- ordered Sc0.4Ga0.2Al0.4N (R-3m): PET-MAD-S 1.6 (machine-learned potential) (remark: doubtful: the k-mesh, or the interpolation on it, may be too coarse) κl,avg (300 K) 9.403 W/mK, phonon thermal conductivity along the c-axis at 300 K 6.337 W/mK, κl,avg (300 K, no isotope scattering) 9.425 W/mK
- RuAu5 (Cmmm): HSE06 (remark: doubtful: the cell isn't fully relaxed; without LO-TO splitting) ω_max(Γ) 161 cm^-1
- PdPb2 (I4/mcm): PBEsol average volume per atom 23 Å3/atom; vs measured: volume 22.95 Å³/atom (diffraction)
- orthorhombic NiGe (Pnma): LDA average DOS within approximately ±0.2 eV of the Fermi level 0.290 states/eV per atom
- NaInZrF6 (P312), cell parameters taken from NaInTiF6: PBEsol wavenumber of the lowest-lying optical phonon at the Brillouin zone centre (negative if imaginary) 34.62 cm^-1, relative permittivity εr (electronic contribution, averaged over directions) 2.577, directionally averaged long-wavelength refractive index 1.605, birefringence (ne − no) 0.030
- ordered InP0.4As0.6 (R3m): optB88-vdW average volume per atom 29 Å3/atom
- Ag2CdPbS4 (I-42m): HSE06 computed band gap 0.6 eV
- Zn2TiSnO6 (R3), cell parameters taken from Zn2HfSnO6: GW (G0W0@PBEsol) computed band gap 3.9 eV
- Mo2Ge (I4/mmm): HSE06 average volume per atom 15 Å3/atom
- CaGeF6 (R-3m): vdW-DF2 E_form -3.1 eV per atom
- Ti2Bi (I4/mmm): HISS computed band gap 0.0 eV
- TaRh2Zn (I4/mmm): PBEsol E_form -0.6 eV per atom
- ordered Cd0.75Hg0.25S0.75Se0.25 (Pm): vdW-DF3-opt2 average volume per atom 27 Å3/atom
- BaZn (Pm-3m): PET-OMAD-S (machine-learned potential) average volume per atom 32 Å3/atom
- chalcopyrite In0.5Ga0.5P: DD-RSH-CAM computed band gap 1.9 eV; vs measured: In0.5Ga0.5P (alloy, F-43m): band gap 1.85 eV (direct)
- AgAuS (P21/m), ε_biax = +2% in the (100) plane: SevenNet-l3i5+D3(BJ) (machine-learned potential) elastic strain energy 3.156 meV/atom, average in-plane stress (tensile positive) 1.095 GPa